Simulation summary

When a (010) slab of Ge3SSeTe (space group Cm, #8) (8.0 Å thick) is calculated with hybrid DFT (HSE06), the computed direct band gap is 1.579 eV.

We ran PBE+D3(BJ) on a free-standing 2D crystal of monoclinic Bi$_3$SbTe$_6$ (space group Pm) (2 layers) and found that its computed direct band gap is 0.535 eV.

When the (110) surface of chalcopyrite copper indium diselenide (8.3 Å film) is calculated with DFT (LDA), the computed direct band gap is 0.557 eV. In the lab, bulk CuInSe2 (chalcopyrite, I-42d) shows a band gap of 1.04 eV (300 K).

We ran HSE06@PBE on the (100) surface of orthorhombic HInO$_2$ (space group Pmn2$_1$) (9.9 Å film) and found that its computed direct band gap is 3.345 eV. In the lab, HInO2 (Pmn21) shows an optical gap of 3.7 eV (at an unstated temperature, by diffuse reflectance, on a powder).

We ran DFT (r2SCAN) on the (100) surface of orthorhombic Cd$_3$Se$_2$S (space group Imm2) (4.3 Å film) and found that its computed direct band gap is 2.327 eV.

We ran HSE06@PBE on the (100) surface of tetragonal Na$_2$CdSnTe$_4$ (space group I$\bar{4}$2m) (4.1 Å film) and found that its computed direct band gap is 2.220 eV.

We ran DFT (PBE) on trigonal In$_2$AlAs$_3$ (space group P3m1) (remark: doubtful: the gap is so narrow that the bands may be crossed or inverted) and found that its computed direct band gap is 0.051 eV.

We ran DFT (PBEsol) on the (11$\bar{2}$0) surface of trigonal Sn$_2$GeSi (space group P3m1) (4.2 Å film, hydrogen-capped) and found that its computed direct band gap is 2.551 eV.